DFT results

CdO (Fm-3m) / PBE+D3(BJ) / calculated HOMO-LUMO gap: 0.000 eV
Al2GaIn2As5 (Cm) / r2SCAN+D3(BJ) / calculated largest Eg near the Fermi energy: 0.461 eV / calculated HOMO-LUMO gap: 0.461 eV
Al3YN4 (C2/m) / SCAN (remark: doubtful: it includes the strain energy of another functional's geometry) / formation enthalpy: -1.43 eV/atom
Pd3PtGe2Si2 (Pm) / DFT (PBEsol) / average volume per atom: 15.3 Å^3/atom
FeAuSe2 (R3m) / DFT (PBE) / electronic DOS in a window of about ±0.2 eV centered on the Fermi energy: 1.063 states/eV per atom / Fermi velocity averaged over the Fermi surface: 2.158 10⁵ m/s / spin polarisation in the vicinity of the Fermi level: -44.29 % / largest atomic spin magnetic moment: 3.110 μB
RbLuSe2 (R-3m) / DFT (PBE) / lattice parameter along the a axis: 4.164 angstrom / unit-cell parameter c: 23.93 angstrom / mass per unit volume: 5.798 g/cm³ / average nearest-neighbor distance: 2.997 angstrom / minimum interatomic distance: 2.850 angstrom; vs expt.: a = 4.129, c = 23.614 Å (153 K, diffraction)
(0 1 0)-oriented PdPTe surface (Cm), 9.1 Å thick / DFT (PBE) (remark: doubtful: it includes the strain energy of another functional's geometry) / γ_surf: 0.50 J m-2
rock-salt ZrN (Fm-3m), (110) surface, 6.5 Å film / DFT (PBE) / average nearest-neighbor distance: 2.184 angstrom / extent of the slab's atomic coordinates along the surface normal: 4.701 angstrom / minimum interatomic distance: 2.164 angstrom
(0 0 1)-oriented rutile GeO2 surface, 5.8 Å thick / DFT (PBEsol) / ionization potential: 8.20 eV
(1 1 1)-oriented fluorite CdF2 surface, 9.5 Å thick / HSE06@PBE / calculated bandgap: 5.09 eV; vs expt.: bulk CdF2 (cubic fluorite, Fm-3m): band gap 8.0 eV
CoP (Pnma), (100) surface, 12.5 Å film / DFT-LDA / electronic DOS in a window of about ±0.2 eV centered on the Fermi energy: 0.568 states/eV per atom
(0 0 1)-oriented C54 TiGe2 surface, 8.8 Å thick / MACE-MPA-0 (machine-learned potential) / γ_surf: 1.41 J m-2